Calculated properties

At the DFT (r2SCAN) level, the (110) orthorhombic Tm2BaO4 surface in Cmcm, orthorhombic shows a surface energy per unit area of 1.06 J/m^2. At the r²SCAN+rVV10 level, the (001) orthorhombic Pb4La5 surface in Pnma, orthorhombic shows an E_vac − EF of 2.66 eV. According to HSE06, as a correction to r²SCAN+rVV10, the (001) monoclinic GaInZnO4 surface in P21/m, monoclinic has an IP_HSE06 of 7.45 eV and an electron affinity χ calculated with HSE06 of 4.61 eV. According to r²SCAN+U, tetragonal WCaO4 in I41/a, tetragonal has a net magnetic moment μ of 0.00 μ_B/atom. At the hybrid DFT (HSE06) level, orthorhombic LuLaO3 in Pnma, orthorhombic shows a calculated bandgap energy of 6.33 eV. In the lab, it shows an optical gap of 5.6 eV (at an unstated temperature, on a single crystal). According to DFT (r2SCAN), the (201) tetragonal TaTi2Ge2 surface in P4/mbm, tetragonal has a surface energy per unit area of 2.02 J/m^2. At the hybrid DFT (HSE06) level, cubic Li2NaSb in Fm-3m, cubic shows a calculated bandgap energy of 1.23 eV. According to r²SCAN+rVV10, orthorhombic InLa2Si2 in Pbam, orthorhombic has a B0 of 67 GPa. According to r²SCAN+rVV10, CaHgPb in P63mc has a calculated density of 9.08 g/cm3, an energy relative to the most stable decomposition products of -4 meV/atom, a cohesive energy (E_coh) of 2.55 eV per atom and a density of states at the Fermi level of 0.15 per eV per atom. According to r²SCAN+U, the (112) triclinic VMgO3 surface in P-1, triclinic (on: anion) has an adsorption energy of atomic hydrogen on a surface anion of -0.36 eV. At the DFT (r2SCAN) level, cubic Y4As3 in I-43d, cubic shows a calculated density of 5.80 g/cm3, an energy relative to the most stable decomposition products of 108 meV/atom, a cohesive energy (E_coh) of 5.03 eV per atom and a density of states at the Fermi level of 0.86 per eV per atom. According to DFT (r2SCAN), tetragonal Ag2Sr3 in P4/mbm, tetragonal has a ΔHf of -0.23 eV per atom. According to DFT (r2SCAN), the (11-20) surface of Mg3MnNi8 in R3m has a surface energy per unit area of 1.91 J/m^2. At the RPA, on RPBE's structures level, the (001) orthorhombic MoW surface in Cmmm, orthorhombic (sites: 2) shows a ΔE_ads of CO at the RPA level of -1.40 eV. According to DFT (r2SCAN), monoclinic IrSnSe in P21/c, monoclinic has a net magnetic moment μ of 0.00 μ_B/atom. At the vdW-DF3-opt2 level, orthorhombic TiSe5 in Cmcm, orthorhombic shows a calculated density of 5.11 g/cm3, an energy relative to the most stable decomposition products of -12 meV/atom and a density of states at the Fermi level of 0.01 per eV per atom. According to DFT (r2SCAN), the (010) orthorhombic IrHf2 surface in Pnma, orthorhombic has a surface energy per unit area of 2.07 J/m^2. At the G₀W₀@r²SCAN, before the exciton level, CaFe2O4-type In2SrO4 shows a calculated G0W0 band gap without excitonic effects of 3.92 eV. According to a learned potential, quasi-harmonic to first order, on a structure that the potential relaxed and DFT didn't, cubic InEu3O in Pm-3m, cubic has a MLIP-predicted CLTE at room temperature, averaged over the three axes of 16.8 ppm/°C, an average coefficient of linear thermal expansion between 300 and 1000 K from a machine-learned interatomic potential of 17.4 ppm/°C, an average Grüneisen parameter at room temperature from a machine-learning potential of 1.45, an αV KT (300 K, ML potential) of 2.20 MPa/K, an a-axis CTE at room temperature (MLIP) of 16.8 ppm/°C and a linear thermal expansivity parallel to b at room temperature (machine-learned force field) of 16.8 ppm/°C. At the DFT (PBEsol) level, hexagonal Ni4CaB in P6/mmm, hexagonal shows a shear modulus G of 69 GPa and an E-modulus of 181 GPa. At the r²SCAN+rVV10 level, monoclinic Pb6Se5 in C2/m, monoclinic shows a V/N of 29.9 Å³ per atom. At the r²SCAN+rVV10 level, the (010) monoclinic MgSbF5 surface in P21/c, monoclinic shows a surface energy per unit area of 0.42 J/m^2. According to DFT (PBEsol), the (30-31) hexagonal Al5Ba surface in P6/mmm, hexagonal has an E_vac − EF of 3.44 eV. According to r²SCAN+rVV10, tetragonal Cu2SrO4 in I41/a, tetragonal has a ΔHf of -1.52 eV per atom.